Q: What does HSE06@PBE give for wurtzite Si₀.₅Ge₀.₅?
A: The calculated min. direct gap is 1.042 eV.

Task: estimate the rev-vdW-DF2 result for Al3B3N5Sb [P3m1].
Answer: calculated Eg 0.00 eV

Experimentally, unstrained PbSe0.5Te0.5 (alloy, Fm-3m) has a band gap of 0.3 eV (300 K, optical gap).
Task: estimate the PBEsol0 result for ordered PbSe₀.₅Te₀.₅ [R3̄m] (+1% (0001) biaxial strain, out-of-plane dimension fixed).
Answer: calculated Eg 1.58 eV

Task: estimate the revPBE result for NaCl-type yttrium arsenide.
Answer: DOS within ~0.2 eV of EF 0.111 states/eV per atom, unscreened plasma energy averaged over polarisation directions 2.433 eV and ρ × λ (directional average) 59.54 10⁻¹⁶ Ω m²

Q: What does DFT (r2SCAN) give for CaHfO₆SrZr [F4̄3m] (external pressure of 12 GPa)?
A: The cell volume per atom is 13.1 Å³ per atom.

Q: What does DFT (PBE) give for BiMnSn [Fmmm]?
A: The total magnetic moment per atom is 1.02 μB per atom.

Q: What does DFT (PBEsol) give for Ge₃O₁₂Pb₃W [R3] (+2% (0001) biaxial strain, out-of-plane dimension fixed)?
A: The E_strain is 2.237 meV/atom and the mean in-plane normal stress in the tension-positive convention is 1.192 GPa.

Task: estimate the PBE+U result for barium iron niobate [Fm3̄m].
Answer: largest atomic spin magnetic moment 4.290 μ_B

Task: estimate the HSE06@PBE result for a sheet of BiSb3Se3Te3 (remark: doubtful).
Answer: ionization potential 5.69 eV

Task: estimate the MEAM (force field) result for CoMnNi₆ [P4/mmm].
Answer: bulk modulus K 186 GPa

Q: What does DFT (r2SCAN) give for O₅WZr [I4mm]?
A: The E_form is -2.74 eV per atom.

Task: estimate the DFT (PBEsol) result for ordered HfGa₀.₇₅Al₀.₂₅ [Pmmm].
Answer: cell volume per atom 17.9 Å³ per atom